SevenNet-l3i5 (machine-learned potential) gives C5GeSn2 [Imm2, no. 44] (remark: doubtful: it relaxed to a cell whose proportions differ from the given one's by over 8%) a volume per atom of 13.6 Å³/atom. PBEsol+SOC predicts that CuPt12Re3 [P4/mmm, no. 123] (shear strain of +1.5% between the [001] and [100] directions) has a density of states within about 0.4 eV of the Fermi energy of 1.096 states/eV per atom. RPA@r2SCAN gives Al2Li [Fm-3m, no. 225] (remark: doubtful: it includes the strain energy of another functional's geometry) an E_f of 0.16 eV atom⁻¹. vdW-DF predicts that As2Cu3La [P-3m1, no. 164] (remark: doubtful: it includes the strain energy of another functional's geometry) has an E_f of -0.43 eV atom⁻¹. DFT (PBEsol) gives AuCu4Ni2 [P-1, no. 2] a volume per atom of 11.9 Å³/atom. PET-OMat-S (machine-learned potential) gives Al2CCo2Y2 [C2/m, no. 12] a volume per atom of 16.8 Å³/atom. r2SCAN+D3(BJ) gives auric chloride (AuCl3) [P21/c, no. 14] (remark: doubtful) a m_h* (harmonic average over directions) of 1.905 m0. HSE06 hybrid DFT predicts that InO8P2Sb [C2/m, no. 12] has a calculated density of 3.845 g/cc, an average nearest-neighbor distance ⟨d_NN⟩ of 1.666 Å, an a-axis length of 8.235 Å, a lattice parameter b of 5.187 Å, a c lattice constant of 8.631 Å and an angle between the a and c axes of the conventional cell of 92.01 degrees. DFT (PBEsol) gives AlNi4Sc2Si3 [P-4m2, no. 115] a calculated density of 5.252 g/cc, an average nearest-neighbor distance ⟨d_NN⟩ of 2.375 Å, an a-axis length of 3.794 Å, a c lattice constant of 9.574 Å and a ⟨d_NN⟩ (Sc site, 16-fold coordination) of 2.976 Å. DFT (PBEsol) predicts that tetragonal calcium titanium trioxide (uniaxial [100] strain of +0.8%) (remark: doubtful) has a m_h* (harmonic average over directions) of 1.955 m0. r2SCAN+rVV10 gives YScAlN3 [Imm2] (remark: doubtful) an electron effective mass m* of 0.32 m0. DFT (PBEsol) predicts that GaMg5Mn2 [Pbam, no. 55] has a bulk modulus B of 50 GPa. MS1 gives CoFe4Pd3 [P4/mmm, no. 123] a density of states within about 0.2 eV of the Fermi energy of 0.579 states/eV per atom, a spin polarization near E_F of -55.33 % and a maximum spin magnetic moment on a single atom of 3.205 μ_B. HSE06 hybrid DFT predicts that In3GaAl3P7 [R3m] (+1% biaxial strain in the (0001) plane) has a computed band-gap energy of 1.94 eV. PET-OMat-S (machine-learned potential) gives Ti4AuC2As [P-6m2] an E_f of -0.81 eV atom⁻¹. DFT (PBEsol) predicts that N3OSc2Ta [Immm, no. 71] (remark: without LO-TO splitting) has a highest phonon wavenumber at q = 0 (without LO–TO splitting) of 825 cm^-1. HSE06 hybrid DFT predicts that Cd3HgSe4 [R3m, no. 160] has a calculated density of 6.087 g/cc, an average nearest-neighbor distance ⟨d_NN⟩ of 2.663 Å, an a-axis length of 4.352 Å, a c lattice constant of 42.60 Å and a ⟨d_NN⟩ (Hg site, 4-fold coordination) of 2.671 Å. PET-OMAD-S (machine-learned potential) predicts that Rb4BeAsP [R3m] (remark: without LO-TO splitting) has a highest phonon wavenumber at q = 0 (without LO–TO splitting) of 815 cm^-1. r2SCAN+D3(BJ) predicts that C11H17NSe3 [P1] has an electron effective mass m* of 3.80 m0. r2SCAN meta-GGA gives Ir4Zn5 [I4/mmm, no. 139] a computed band-gap energy of 0.00 eV. PET-MAD-S 1.6+D3(BJ) (machine-learned potential) gives C38H22 [P21/c, no. 14] (external pressure of 1 GPa) (remark: without LO-TO splitting) a highest phonon wavenumber at q = 0 (without LO–TO splitting) of 3204 cm^-1. LDA (VWN) gives silicon(IV) selenide (SiSe2) [P-3m1, no. 164] ((0001) plane strained biaxially by +2.25%) an electron effective mass m* of 0.32 m0. HSE06 hybrid DFT gives Zn5In2S8 [I-4m2] (+1.6% uniaxial strain along [110]) a computed band-gap energy of 2.62 eV. In the lab, unstrained Zn5In2S8 (hexagonal) shows a band gap of 2.84 eV. r2SCAN meta-GGA gives barium nickel trioxide (BaNiO3) [P63mc, no. 186] (remark: doubtful) a volume per atom of 13.2 Å³/atom. As measured, it has a volume of 13.20 Å³/atom (diffraction).